DFT results

- Ge2N2O (Cmc21), +2% biaxial strain in the (001) plane: HSE03 calculated min. direct gap 3.509 eV
- HfSi3C4 (P3m1), at 20 GPa: GGA-PBE calculated min. direct gap 1.219 eV
- hexagonal ILi: GGA-PBEsol calculated min. direct gap 4.317 eV; vs experiment: ILi (P63mc): optical gap = 6.12 eV (film, exciton spectrum)
- rutile F2Mg (P4_2/mnm): LDA (VWN) calculated min. direct gap 6.765 eV; vs experiment: band gap = 12.2 eV
- Li2O6SbTa (R3), under 9 GPa pressure: HSE06@PBE calculated min. direct gap 5.353 eV
- antifluorite Li2O, under 16 GPa pressure: GGA-PBEsol calculated min. direct gap 6.110 eV
- GeO6Si2 (C222): optB88-vdW calculated min. direct gap 4.539 eV
- BiAsSe2Te, sheet: HSE06@PBE calculated min. direct gap 1.359 eV